Computed values

| crystal | space group | system | theory | remark | result | experiment |
|---|---|---|---|---|---|---|
| Bi1 Nb1 O6 Sr2 | R-3 | - | SCAN | - | computed minimum direct band gap 2.351 eV | - |
| rock-salt CaTe | Fm-3m | -3.6% biaxial strain in the (001) plane, other dimensions held | PBEsol0 | - | computed minimum direct band gap 3.935 eV | - |
| Cl4 F2 Rb2 Si1 | C2/m | - | r²SCAN0 | - | computed minimum direct band gap 7.124 eV | - |
| corundum-type gallium oxide | - | +4.5% [1-100] uniaxial strain | r²SCAN+D4 | - | computed minimum direct band gap 3.452 eV | unstrained Ga2O3 (corundum, R-3c): smallest direct gap = 5.32 eV |
| Cu2 In2 Mg1 Se5 | Cm | - | r2SCAN meta-GGA | doubtful: the gap is so narrow that the bands may be crossed or inverted | computed minimum direct band gap 0.128 eV | - |
| Ca1 Cl1 H1 S1 | P63mc | - | HSE06 hybrid DFT | - | computed minimum direct band gap 5.290 eV | - |
| C4 Ca1 Cd1 N4 S4 | C2 | - | DSH | - | computed minimum direct band gap 5.783 eV | - |
| MgAg2SiS4 | I-4 | - | DD-RSH-CAM | - | computed minimum direct band gap 3.717 eV | - |
| Ba2 Cl2 Mg1 Se2 | I4/mmm | - | HSE06 hybrid DFT | - | computed minimum direct band gap 3.425 eV | - |
| Ga2 Ge1 N4 Zn1 | I-42m | lattice parameters set to ZnAl2GeN4 values | HSE06 hybrid DFT | - | computed minimum direct band gap 3.327 eV | unstrained Ga2 Ge1 N4 Zn1 (alloy, P63mc): band gap = 3.02 eV |
| Ba1 Ca1 Sb2 Zn1 | Cmc21 | lattice parameters set to BaCaZnBi2 values | DFT-LDA | - | computed minimum direct band gap 0.305 eV | - |
| Ga2 S2 Te1 | I41md | +1.5% (110) biaxial strain, out-of-plane dimension fixed | r²SCAN50 | - | computed minimum direct band gap 5.520 eV | - |
| silver tungsten sulfide | I-42m | - | DD-RSH-CAM | - | computed minimum direct band gap 2.983 eV | - |
| Cd2 Hg1 Mg1 Te4 | P-42m | under 2 GPa pressure | HISS | - | computed minimum direct band gap 1.929 eV | - |
| Al1 Co1 Hf1 Ru1 | F-43m | - | HSE06 hybrid DFT | doubtful | computed minimum direct band gap 0.570 eV | - |
| MgHg3S2Te2 | Pm | +1.6% biaxial strain in the (001) plane | r2SCAN meta-GGA | doubtful: the gap is so narrow that the bands may be crossed or inverted | computed minimum direct band gap 0.101 eV | - |
| O8 Si1 Sn6 | F-43m | shear strain of +1.12% between the [110] and [001] directions | DD-r²SCANH+SOC | - | computed minimum direct band gap 3.313 eV | - |
| Ba6 S2 Se3 Te1 | C2/m | - | PBEsol+D3(BJ) | - | computed minimum direct band gap 1.741 eV | - |
| Mg2 Se4 Sn1 | I-42m | - | r2SCAN meta-GGA | - | computed minimum direct band gap 2.208 eV | - |
| Ca6 S8 Sn1 | Fm-3m | - | MS-B86bl | - | computed minimum direct band gap 1.657 eV | - |
| Ca2 H1 P1 | P-3m1 | - | DFT-LDA | - | computed minimum direct band gap 0.805 eV | - |
| Ag2 F2 Se1 Sr2 Te1 | P4mm | - | PBE0 | - | computed minimum direct band gap 2.589 eV; Hill shear modulus 25.46 GPa; VRH Young's modulus 65.68 GPa; C11 97.76 GPa; C12 29.26 GPa; C13 38.94 GPa | - |
| Al4 As2 In1 Sb3 | Cm | +2% [010] uniaxial strain | CAM-B3LYP | - | computed minimum direct band gap 4.349 eV | - |
| Ge1 Si1 | P3m1 | under 4.5 GPa pressure | GW (G0W0@PBEsol) | - | computed minimum direct band gap 1.474 eV | - |